formula; space group; case; theory; remark; result; experiment
orthorhombic barium triselenide; Cmcm; S dopant on a Se site (4-fold site), doped with 4.17% sulfur; DFT-HSE06; -; "cell length a 8.506 Å; lattice parameter b 10.83 Å; lattice constant c 5.979 Å; ⟨dNN⟩ (dopant site, 2-fold coordination) 2.225 Å; change in cell volume per atom -0.151 %"; -
hexagonal SmPdP; P6₃/mmc; -; DFT-PBEsol; -; "cell length a 4.129 Å; lattice constant c 7.936 Å; ρ_calc 8.155 g/cm³; avg. NN distance rNN 2.623 Å; smallest interatomic separation 2.384 Å"; a = 4.198, c = 7.576 Å (Ni2In type)
tetragonal In₃AlAs₃P; P4/mmm; -; DFT-r2SCAN; -; "cell length a 3.926 Å; lattice constant c 11.08 Å; ρ_calc 6.098 g/cm³; avg. NN distance rNN 2.678 Å; mean nearest-neighbour (NN) distance of aluminum for a coordination number of 6 2.709 Å"; -
WMoS₃Se; -; 2D sheet; DFT-r2SCAN; -; "cell length a 3.214 Å; lattice parameter b 5.566 Å; geometric thickness (center to center of the outermost atoms) 3.265 Å"; -
tetragonal gallium orthoniobate; I4̄; Mg dopant on a Ga site, site fraction 1/4; DFT-PBEsol; -; "cell length a 6.012 Å; lattice constant c 8.507 Å; ⟨dNN⟩ (dopant site, 4-fold coordination) 1.935 Å; change in cell volume per atom 2.627 %"; -
tetragonal Pt₅InGe; P4/mmm; Ir dopant on a Pt site (12-fold site), site fraction 1/20; DFT-r2SCAN; -; "cell length a 3.984 Å; lattice constant c 7.196 Å; ⟨dNN⟩ (dopant site, 12-fold coordination) 2.838 Å; change in cell volume per atom -0.181 %"; -
tetragonal Rh₄ZnGe₂; P4/mmm; In dopant on a Zn site, site fraction 1/4; DFT-r2SCAN; -; "cell length a 4.169 Å; lattice constant c 5.870 Å; ⟨dNN⟩ (dopant site, 8-fold coordination) 2.608 Å; change in cell volume per atom 1.925 %"; -
monoclinic NbSi₂C₃; Cm; -; DFT-r2SCAN; -; "cell length a 5.515 Å; lattice parameter b 9.758 Å; lattice constant c 3.128 Å"; -
tetragonal ScCrO₄; I4₁/amd; -; DFT-r2SCAN; -; "cell length a 6.768 Å; lattice constant c 6.069 Å"; -
6H-zinc(II) sulfide; -; -; DFT-r2SCAN; -; "cell length a 3.806 Å; lattice constant c 18.69 Å"; a = 3.824 Å (6H)
wolframite-type scandium orthotantalate; P2/c; In dopant on a Ta site, site fraction 1/8; DFT-HSE06; -; "cell length a 4.802 Å; lattice parameter b 5.725 Å; lattice constant c 5.150 Å; ⟨dNN⟩ (dopant site, 6-fold coordination) 2.132 Å; change in cell volume per atom 1.554 %"; -
hexagonal VNiGa; P6̄m2; Pb dopant on a Ga site, site fraction 1/12; DFT-PBEsol; -; "cell length a 4.081 Å; lattice constant c 2.647 Å; ⟨dNN⟩ (dopant site, 11-fold coordination) 2.698 Å; change in cell volume per atom 2.372 %"; -
tetragonal Mg₄FeRh₅; P4/mmm; Pt dopant on a Rh site (site 2 of 3), doped with 5% platinum; DFT-PBEsol; -; "cell length a 3.055 Å; lattice constant c 15.34 Å; ⟨dNN⟩ (dopant site, 14-fold coordination) 2.817 Å; change in cell volume per atom 0.270 %"; -
hcp elemental silver; -; substitutional Cu impurity, site fraction 1/36; DFT-r2SCAN; -; "cell length a 2.892 Å; lattice constant c 4.752 Å; ⟨dNN⟩ (dopant site, 12-fold coordination) 2.857 Å; change in cell volume per atom -0.793 %"; -
MoFeIr6; P4/mmm; -; DFT-r2SCAN; not the ground state; "cell length a 3.843 Å; lattice constant c 7.665 Å"; -
monoclinic Zn₈S₃Se₄Te; Pm; Sb dopant on a S site (site 1 of 3), site fraction 1/6; DFT-r2SCAN; -; "cell length a 6.891 Å; lattice parameter b 3.993 Å; lattice constant c 13.21 Å; ⟨dNN⟩ (dopant site, 4-fold coordination) 2.553 Å; change in cell volume per atom 2.242 %"; -
tetragonal SrScSb; P4/nmm; Ti dopant on a Sc site, site fraction 1/8; DFT-PBEsol; -; "cell length a 4.498 Å; lattice constant c 8.548 Å; ⟨dNN⟩ (dopant site, 8-fold coordination) 3.035 Å; change in cell volume per atom -1.008 %"; -
tetragonal AuTlS₂; P4/mbm; Ga dopant on a Tl site, site fraction 1/8; DFT-r2SCAN; -; "cell length a 7.549 Å; lattice constant c 3.495 Å; ⟨dNN⟩ (dopant site, 14-fold coordination) 3.455 Å; change in cell volume per atom -1.196 %"; -
hexagonal titanium(II) sulfide; P6̄m2; -; DFT-r2SCAN; -; "cell length a 3.266 Å; lattice constant c 3.212 Å"; a = 3.287, c = 3.21 Å (powder)
tetragonal Nb₂MoZn; P4/mmm; Cu dopant on a Zn site, doped with 25% copper; DFT-r2SCAN; -; "cell length a 3.275 Å; lattice constant c 6.060 Å; ⟨dNN⟩ (dopant site, 14-fold coordination) 2.946 Å; change in cell volume per atom -0.843 %"; -
hexagonal Ti₂Co₃Ge; P6₃/mmc; -; DFT-r2SCAN; -; "cell length a 4.819 Å; lattice constant c 7.433 Å; ρ_calc 7.668 g/cm³; avg. NN distance rNN 2.445 Å; smallest interatomic separation 2.319 Å"; a = 4.867, c = 7.59 Å (MgZn2 type, x-ray diffraction)
orthorhombic Sr₃SiO; Pnma; -; DFT-r2SCAN; -; "cell length a 7.144 Å; lattice parameter b 10.09 Å; lattice constant c 7.123 Å"; a = 7.117 Å (structure determination, on the paper's own axes)
rhombohedral NiAg₂Al₅; R3m; Au dopant on an Ag site (next to 6 Ag and 6 Al), site fraction 1/8; DFT-r2SCAN; -; "cell length a 2.862 Å; lattice constant c 52.25 Å; ⟨dNN⟩ (dopant site, 12-fold coordination) 2.821 Å; change in cell volume per atom 0.029 %"; -
monoclinic Hf₂ZrSnSe₈; P2/m; S dopant on a Se site (site 2 of 4), site fraction 1/16; rVV10; -; "cell length a 6.684 Å; lattice parameter b 3.818 Å; lattice constant c 12.32 Å; ⟨dNN⟩ (dopant site, 3-fold coordination) 2.653 Å; change in cell volume per atom -0.463 %"; -
orthorhombic ScZnVO₄; Imma; -; DFT-r2SCAN; -; "cell length a 5.877 Å; lattice parameter b 6.151 Å; lattice constant c 8.625 Å"; -
monoclinic Pt₂SSe₂Te; Cm; Sb dopant on a Te site (site 2 of 2), doped with 25% antimony; r2SCAN+D3(BJ); -; "cell length a 12.14 Å; lattice parameter b 3.758 Å; lattice constant c 12.37 Å; ⟨dNN⟩ (dopant site, 3-fold coordination) 2.640 Å; change in cell volume per atom -2.226 %"; -
cubic V₆MnIn; Pm3̄; Zn dopant on a Mn site, site fraction 1/4; DFT-r2SCAN; -; "cell length a 4.804 Å; ⟨dNN⟩ (dopant site, 12-fold coordination) 2.747 Å; change in cell volume per atom 1.341 %"; -
W2S2SeTe; P3m1; Bi substituting for Te (site 2 of 2), 1 in 6; r2SCAN+rVV10; -; "cell length a 3.272 Å; lattice constant c 26.49 Å; ⟨dNN⟩ (dopant site, 3-fold coordination) 2.888 Å; change in cell volume per atom 0.139 %"; -
Rb4BeP2; -; (11-20) film, about 9 Å thick (on the ordered crystal's own axes); DFT-PBEsol; -; "cell length a 9.176 Å; lattice parameter b 9.947 Å; avg. NN distance rNN 2.726 Å; geometric thickness (center to center of the outermost atoms) 5.988 Å"; -
tetragonal Ti₂Co₂Cu₂GaAl; P4̄m2; -; DFT-r2SCAN; -; "cell length a 4.150 Å; lattice constant c 5.889 Å; ρ_calc 7.160 g/cm³; avg. NN distance rNN 2.539 Å; mean nearest-neighbour (NN) distance of aluminum for a coordination number of 8 2.536 Å"; -
Pd9In2Sb; P4/mmm; -; DFT-r2SCAN; -; "cell length a 3.999 Å; lattice constant c 12.04 Å"; -
tetragonal Ti₂MoBi; P4/mmm; -; DFT-r2SCAN; -; "cell length a 3.479 Å; lattice constant c 5.971 Å"; -